DFT results

When NiAlF5 (space group C2/m) is calculated with LDA+U, the maximum local spin moment is 1.866 μ_B.

When a substitutional Ta impurity at the W site (Ta_W) (site 1 of 4) in W4S7Se (space group P3m1, trigonal) (sublattice concentration 1/16) is calculated with rev-vdW-DF2 (remark: doubtful: it includes the strain energy of another functional's geometry), the substitution energy is -0.80 eV.

When a (110)-oriented zinc-blende CdS surface (slab thickness = 14.4 Å) is calculated with PBEsol, the ionization potential is 5.97 eV. Experiment gives CdS (phase not stated) an ionisation energy of 6.7 eV (single crystal, (110) face, 1x1 surface).

We ran PBEsol on a substitutional Hf impurity at the Ti site (Hf_Ti) in C54-TiSi2 (sublattice concentration 1/12) and found that its substitution energy is 0.37 eV.

When CaBe2Ge2 (space group P4/nmm, tetragonal) is calculated with LDA, the volume per atom is 15.0 Å³/atom. When it is measured, the volume is 16.03 Å³/atom (diffraction).

When a (010)-oriented Sr3Ca2O5 surface (space group C2/m, monoclinic) (slab thickness = 3.5 Å) is calculated with SevenNet-0+D3(BJ) (machine-learned potential), the specific surface energy is 1.13 J m⁻².

When a neutral vacancy on the Si sublattice (V_Si) (site 3 of 3) in GeSi5 (space group C2/m, monoclinic) (36-atom host supercell) is calculated with PBEsol, the mean outward displacement of first-shell atoms from the defect site is -0.252 Å and the largest host-atom relaxation distance is 0.447 Å.

We ran PBE on Sn substituting for As (site 2 of 2) in TiP-type ZrAs (space group P63/mmc) (1 in 16) and found that its substitution energy is 1.60 eV.

We ran PBE on a (001)-oriented Ni2GeSi surface (space group P21, monoclinic) (slab thickness = 4.6 Å) and found that its electron work function is 4.65 eV.

When beta-quartz GeO2 is calculated with revPBE, the volume per atom is 17.4 Å³/atom. In experiments on GeO2 (P42/mnm), the volume is 9.21 Å³/atom (diffraction).

When neutral Th on the Rh site (Th_Rh) in ThRh3 (space group Pm-3m, cubic) (32-atom supercell, Th-rich conditions) is calculated with PBEsol (remark: doubtful), the defect formation enthalpy ΔH_f is -0.03 eV.

When a substitutional Al impurity at the Sn site (Al_Sn) in inverse spinel Mg2SnO4 (space group Imma, orthorhombic) (sublattice concentration 1/4) is calculated with PBE, the unit cell dimension a is 6.028 Å, the lattice parameter b is 6.205 Å, the c-axis lattice parameter is 8.677 Å, the avg. dopant–NN distance (6 neighbors) is 1.969 Å and the volume change per atom is -3.028 %.